First-principles data

According to PET-OMAD-S (machine-learned potential), cubic CdF2 has a Voigt–Reuss–Hill shear modulus of 28.43 GPa, a VRH Young's modulus of 78.27 GPa, an elastic constant C11 of 175.2 GPa, an elastic constant C12 of 71.22 GPa, an elastic constant C44 of 18.52 GPa and a Poisson's ratio (Voigt–Reuss–Hill average) of 0.377. Experimentally, it has a shear modulus of 33 GPa, a C11 of 184 GPa (fluorite, single crystal, 295 K), a C12 of 66.74 GPa, a C44 of 21.8 GPa (cubic) and a Poisson's ratio of 0.36 (fluorite, 295 K, Hill average of single-crystal constants, ultrasonic pulse).

At the PET-MAD-S 1.6 (machine-learned potential) level, Ga3NPAs (P3m1) shows a Voigt–Reuss–Hill shear modulus of 48.93 GPa, a VRH Young's modulus of 124.8 GPa, an elastic constant C11 of 154.7 GPa, an elastic constant C12 of 62.89 GPa, an elastic constant C13 of 49.08 GPa and an elastic constant C33 of 203.4 GPa.